crystal & symmetry & system & functional & remark & result & experiment \\
\hline
MgZnO2 & P-3m1 & +2.4% uniaxial strain along [11-20] & DFT-r2SCAN & without LO-TO splitting & highest zone-center phonon 658 cm-1 & - \\
In3Al3NSb5 & No. 6 & - & DFT-PBEsol & - & density of states within about 0.4 eV of the Fermi level 0.203 states/eV per atom & - \\
Ga2AlAsSb2 & No. 44 & - & DFT-PBE & without LO-TO splitting & highest zone-center phonon 329 cm-1 & - \\
ordered HgSe0.75Te0.25 & No. 8 & - & PET-MAD-S 1.6 (machine-learned potential) & - & bulk modulus 43 GPa & - \\
hafnium diselenide (HfSe2) & - & 2D slab & PW91 & - & mean in-plane Young's modulus of the sheet 66.29 N/m & - \\
ordered Mg0.5Cd0.5Te0.75Se0.25 & No. 5 & under biaxial strain of -1.5% in the (001) plane & DFT-PBEsol & - & hole mass (harmonic mean over directions) 0.281 m_e; energy relative to the unstrained cell 2.388 meV/atom; mean in-plane stress, positive in tension -0.754 GPa & - \\
hollandite-type KCr4O8 & - & - & PBE+U & - & largest spin moment on one atom 2.560 μB & - \\
YGaAl2N4 & No. 111 & with the lattice vectors of ScGaAl2N4 & DFT-HSE06 & - & calculated band gap 3.47 eV & - \\
ScCuS2 & No. 156 & uniaxial [0001] strain of -2.4% & DFT-PBEsol & - & mean transverse strain 0.681 % & - \\
zinc-blende boron phosphide & - & - & DFT (LDA) & - & static dielectric constant 9.3 & static permittivity = 11 \\
Li2ZrMoO6 & No. 146 & - & DFT-r2SCAN & doubtful: it includes the strain energy of another functional's geometry & formation energy -2.63 eV/atom & - \\
Hf3ZrS3Se5 & P3m1 & +3.6% biaxial strain in the (0001) plane & LAK & - & calculated band gap 0.92 eV & - \\
Hf2MoNbO8 & Amm2 & - & PET-OMat-S (machine-learned potential) & - & volume 10.9 Å³/atom & - \\
CdMgSSe & P3m1 & +0.5% uniaxial strain along [1-100] & CHGNet 0.3.0 (machine-learned potential) & - & energy relative to the unstrained cell 0.027 meV/atom; uniaxial stress, positive in tension 0.066 GPa & - \\
tetrairon nitride (Fe4N) & No. 215 & - & MACE-MPA-0 (machine-learned potential) & - & formation energy 0.17 eV/atom & formation enthalpy = -11.1 kJ/mol (cubic, 298 K) \\
GeSb2Se4 & No. 119 & pressure: 6 GPa & DFT-PBEsol & - & lattice constant a 5.504 Å; lattice constant c 10.77 Å; density 6.434 g/cm³; mean distance to the nearest neighbour 2.702 Å; shortest distance from Ge to its first shell of neighbours 2.633 Å; longest distance from Ge to its first shell of neighbours 2.755 Å & - \\
zinc-blende gallium antimonide & No. 216 & - & PET-OMat-S (machine-learned potential) & - & volume 30.0 Å³/atom & - \\
ordered Sb2Se0.5Te2.5 & - & 2D slab, biaxial in-plane strain ε = +2% & DFT-PBE & - & mean distance to the nearest neighbour 3.045 Å; height between the outermost atoms 7.255 Å; shortest distance from Se to its first shell of neighbours 3.078 Å; longest distance from Se to its first shell of neighbours 3.131 Å & - \\
Mn4Ni3Pd & Im-3m & on the lattice of Mn4Zn3Pd & DFT (LDA) & - & mean distance to the nearest neighbour 2.543 Å; mean distance from the Ni site to its 8 nearest neighbours 2.543 Å & - \\
WReO6 & No. 123 & pressure: 5 GPa & DFT-PBE & - & lattice constant a 3.788 Å; lattice constant c 7.579 Å; density 7.117 g/cm³; mean distance to the nearest neighbour 1.887 Å; shortest distance from W to its first shell of neighbours 1.894 Å; longest distance from W to its first shell of neighbours 1.915 Å & - \\
ordered Ge0.25Sn0.5Si0.25O2 & No. 35 & with the lattice vectors of HfSn2SiO8 & DFT-PBEsol & - & mean distance to the nearest neighbour 1.914 Å; mean distance from the Ge site to its 6 nearest neighbours 1.965 Å & - \\
copper(I) aluminate (CuAlO2) & No. 33 & biaxially strained by +3% in the (010) plane, cell otherwise fixed & DFT-PBEsol & - & electron effective mass 0.74 m_e & - \\
KLiNb2O6 & R3 & - & WC & - & lowest optical phonon at the zone centre (negative if imaginary) 61.10 cm⁻¹ & - \\
ordered Ta0.5Nb0.5Si2 & No. 3 & - & MACE-MPA-0 (machine-learned potential) & - & volume 14.6 Å³/atom & - \\
ZrSiO4 & I41/amd & -1.5% uniaxial strain along [110] & PET-MAD-S 1.6 (machine-learned potential) & - & energy relative to the unstrained cell 1.115 meV/atom; uniaxial stress, positive in tension -2.229 GPa & - \\
Na3Co3TeO8 & No. 12 & - & DFT-r2SCAN & - & largest spin moment on one atom 2.950 μB & - \\
tin(II) selenide (SnSe) & - & 2D slab & DFT-PBE & doubtful & electron affinity 3.14 eV & - \\
GeZrO4 & No. 11 & uniaxial [010] strain of +2% & DFT-PBE & - & volume 12.2 Å³/atom & unstrained GeZrO4 (I41/a): volume = 10.41 Å³/atom (diffraction) \\
Ga2InN3 & No. 146 & - & PET-OMat-S (machine-learned potential) & - & volume 13.1 Å³/atom & - \\
ordered Hf0.5Zr0.5O2 & No. 115 & uniaxial [001] strain of -2% & MACE-MPA-0+D3(BJ) (machine-learned potential) & - & volume 11.1 Å³/atom & - \\
hexagonal close-packed ruthenium metal & - & - & DFT-r2SCAN & - & density of states within about 0.2 eV of the Fermi level 0.795 states/eV per atom; mean Fermi velocity 6.631 10⁵ m/s & - \\
InGa4As5 & I-4 & - & PET-OMat-S+D3(BJ) (machine-learned potential) & - & shear modulus (Hill average) 33.61 GPa; Young's modulus (Hill average) 85.48 GPa; elastic constant C11 99.81 GPa; elastic constant C12 38.69 GPa; elastic constant C13 47.48 GPa; elastic constant C33 94.24 GPa & - \\